First-principles data

PtSnS2Te2 [P3m1]
functional: PBE+D3(BJ)
calculated band-gap energy: 0.00 eV

Sn3SSe5, Bi substituting for Se (site 3 of 5) in a sheet, 1 in 15
functional: WC
maximum local spin moment: 0.111 μ_B

WAs2 [C2/m], (110) face, 9.3 Å film
functional: PET-MAD-S 1.6 (machine-learned potential)
surface energy per unit area: 1.22 J/m^2

ZrSSe [C2/m]
functional: HSE06@PBE
calculated band-gap energy: 1.49 eV
observed: ZrSSe (alloy, P-3m1): band gap = 1.32 eV (optical absorption)

Al2GaIn3Sb6 [P3m1], neutral In vacancy (V_In) (site 1 of 3), 36-atom cell, from the pure elements
functional: DFT-PBEsol
remark: doubtful
formation energy E_f: 1.83 eV

ferroelectric NbLiO3 [R3c]
functional: HSE06@PBE
calculated lowest direct bandgap: 5.593 eV
observed: smallest direct gap = 3.9 eV (single crystal, 298 K, direct transition)

Mn2SSe [P3m1]
functional: PET-OMat-S (machine-learned potential)
remark: not the ground state
wavenumber of the lowest-lying optical phonon at the Brillouin zone centre (negative if imaginary): 60.58 cm⁻¹

A15 V3Si, Si-site Ge (Ge_Si), 1 in 8
functional: PET-OMAD-S (machine-learned potential)
substitution energy: 0.55 eV

ZrTiSi2 [Pmc21], (010) surface, 15.4 Å film
functional: DFT-PBEsol
average nearest-neighbor distance: 2.512 Å
z_max − z_min of the slab's atomic positions: 14.37 Å
shortest interatomic distance d_min: 2.372 Å

InNi2Nb [P4/mmm]
functional: DFT-PBEsol
volume per atom: 14.8 Å3/atom

CuCo [R-3m], (11-20) face, 5.0 Å film
functional: PBE+rVV10L
net spin moment: 0.88 Bohr magnetons per atom

NbTi2N3 [Immm], (010) face, 6.5 Å film
functional: RPBE
work function Φ: 2.71 eV

HgCdCs2Cl6 [Fm-3m]
functional: PET-MAD-S 1.6 (machine-learned potential)
volume per atom: 29.7 Å3/atom

TiTaPN [I-4m2]
functional: SevenNet-0 (machine-learned potential)
volume per atom: 13.0 Å3/atom

YOCl [P4/nmm], Cl-site Se (Se_Cl), under -1.5% of biaxial strain in the (001) plane, 1 in 8
functional: DFT (LDA)
remark: doubtful: it includes the strain energy of another functional's geometry
substitution energy: 3.53 eV

In3GaAs2Sb2 [P3m1], Ge substituting for Ga, 1 in 4
functional: DFT-PBEsol
cell length a: 4.400 Å
c-axis length: 14.36 Å
mean dopant–neighbour distance over the 4 closest atoms: 2.621 Å
change in average atomic volume: 0.333 %